As5In6P (#21)
functional: SOGGA11
volume: 28.5 Å³ per atom

strontium aluminate (#40)
functional: DFT (PBEsol)
remark: doubtful
hole mass (harmonic mean over directions): 2.018 m_e

MgO5Si2 (#63)
functional: hybrid DFT (HSE06)
formation energy: -2.73 eV per atom

ordered Ta0.25Nb0.75Pt2 (#71)
functional: hybrid DFT (HSE06)
density of states within about 0.4 eV of the Fermi level: 0.322 states/eV per atom

NbSTe3Zr (#156)
functional: r²SCAN+rVV10
density: 6.202 g/cm³
mean distance to the nearest neighbour: 2.748 Å
lattice constant a: 3.741 Å
lattice constant c: 13.23 Å
mean distance from the Zr site to its 6 nearest neighbours: 2.868 Å

NiPtBi3 (P21/m), +0.75% uniaxial strain along [001]
functional: DFT (r2SCAN)
longest distance from Ni to its first shell of neighbours: 2.860 Å

Nb2S3Te, sheet, -1.6% uniaxial strain along a shortest lattice vector
functional: hybrid DFT (HSE06)
calculated band gap: 0.00 eV

Rb3NbSeTe3 (R3m)
functional: TASK
hole mass (harmonic mean over directions): 0.987 m_e

MoNbO6Ti (#163)
functional: PBEsol+DMFT
remark: not the ground state
largest lasting moment of a d shell in the paramagnet: 2.728 μB
largest instantaneous moment of a d shell: 2.914 μB

HfNb3O8 (#47), -1% uniaxial strain along [100]
functional: PET-OMAD-S (machine-learned potential)
volume: 11.9 Å³ per atom

ordered HgSe0.125Te0.875 (#42)
functional: DFT (PBEsol)
formation energy: -0.13 eV per atom

Co4Ni3Pt (#10)
functional: vdW-DF2
remark: doubtful: it includes the strain energy of another functional's geometry
formation energy: 0.13 eV per atom

CaCdO6WZn (#146)
functional: hybrid DFT (HSE06)
volume: 12.7 Å³ per atom

Hg2PbTe4Zn (#160)
functional: LAK
calculated band gap: 0.48 eV

Hg3Se3SnTe (#38)
functional: hybrid DFT (HSE06)
remark: doubtful: it includes the strain energy of another functional's geometry
formation energy: -0.17 eV per atom

ordered WS0.5SeTe0.5 (#156), +1.6% biaxial strain in the (0001) plane
functional: r²SCAN+D3(BJ)
energy relative to the unstrained cell: 7.546 meV/atom
mean in-plane stress, positive in tension: 3.558 GPa

MnNa2Se4Si (#81)
functional: DFT (r2SCAN)
remark: doubtful
mean electron effective mass: 2.82 electron masses

C8H16N2O8S2 (#2), at 1.5 GPa
functional: HSE06+D3
calculated band gap: 4.61 eV

niobium ditelluride (#187), -3% uniaxial strain along [1-100]
functional: r²SCAN+D3(BJ)
volume: 26.3 Å³ per atom
experiment: unstrained NbTe2 (C2/m): volume 26.20 Å³/atom (diffraction)

CaCo2Ge2 (#139)
functional: hybrid DFT (HSE06)
density of states within about 0.4 eV of the Fermi level: 0.239 states/eV per atom

CrPd4Au3 (I4/mmm), spins alternating (101) planes
functional: DFT (PBEsol)
net magnetic moment: 0.00 μB per atom

CoGa2MgSr (#123)
functional: DFT (r2SCAN)
density: 5.026 g/cm³
mean distance to the nearest neighbour: 2.522 Å
lattice constant a: 4.631 Å
lattice constant c: 4.781 Å
mean distance from the Mg site to its 2 nearest neighbours: 2.391 Å

CuGaPt2 (#123)
functional: PET-OMat-S (machine-learned potential)
volume: 14.4 Å³ per atom

Cu4LiAl (C2/m), -1% uniaxial strain along [001]
functional: hybrid DFT (HSE06)
density of states within about 0.2 eV of the Fermi level: 0.237 states/eV per atom